First-principles data

Q: What does PBEsol+D3(BJ) give for BPS4 (I222) (remark: doubtful: it relaxed to a cell whose proportions differ from the given one's by over 8%)?
A: The calculated E$_g$ (direct) is 1.632 eV.
Experimentally, BPS4 (alloy, Ibam) has a band gap of 3.3 eV (UV-vis-NIR spectroscopy).

Task: estimate the LAK result for B1 CsI (-3% (001) biaxial strain).
Answer: calculated E$_g$ (direct) 4.353 eV
Experiment gives unstrained CsI (Pm-3m) a band gap of 6.2 eV.

Q: What does MS2 give for Cs$_2$CdSe$_2$O$_6$ (R$\bar{3}$m, No. 166) (+1.5% (10$\bar{1}$0) biaxial strain)?
A: The calculated E$_g$ (direct) is 4.518 eV.

Task: estimate the HSE06@PBE result for ordered AlAs$_{0.5}$Sb$_{0.5}$ (R3m, No. 160) (-1.5% (0001) biaxial strain).
Answer: calculated E$_g$ (direct) 1.041 eV

Q: What does HSE06@PBE give for Li$_2$Sn$_2$O$_5$ (Ccc2, No. 37) (+1.5% uniaxial deformation along [010], cell otherwise fixed)?
A: The calculated E$_g$ (direct) is 3.546 eV.

Q: What does r2SCAN give for rock-salt SrSe (Fm$\bar{3}$m, No. 225)?
A: The calculated E$_g$ (direct) is 3.249 eV.
In the lab, it shows a smallest direct gap of 4.47 eV (single crystal, optical spectra).

Q: What does HSE06@PBE give for SnPbSeTe (Pm, No. 6) (remark: doubtful: the step to a band edge, which was taken from another method's bands, may not hold here)?
A: The calculated E$_g$ (direct) is 0.395 eV.

Task: estimate the PBEsol result for rh-In$_2$O$_3$ (under uniaxial strain of +0.75% in the [11$\bar{2}$0] direction).
Answer: calculated E$_g$ (direct) 1.117 eV
Experimentally, In2O3 (Ia-3) has an optical gap of 3.75 eV (direct, undoped).

Q: What does LDA (VWN) give for Zn2SSe (P-4m2) (+2.4% uniaxial strain along [001], other dimensions held)?
A: The calculated E$_g$ (direct) is 1.106 eV.

Task: estimate the HSE06@PBE result for ordered Ga$_{0.625}$Al$_{0.375}$N (P3m1, No. 156) (under uniaxial strain of +1% in the [1$\bar{1}$00] direction).
Answer: calculated E$_g$ (direct) 3.716 eV

Task: estimate the HSE06@PBE result for BeCd$_2$HgS$_4$ (Pmm2, No. 25).
Answer: calculated E$_g$ (direct) 1.910 eV

Task: estimate the HSE06@PBE result for wurtzite BN.
Answer: calculated E$_g$ (direct) 9.915 eV
Measurements on BN (hexagonal (layered), P63/mmc) find a smallest direct gap of 6.42 eV (film, 300 K, photocurrent excitation spectroscopy).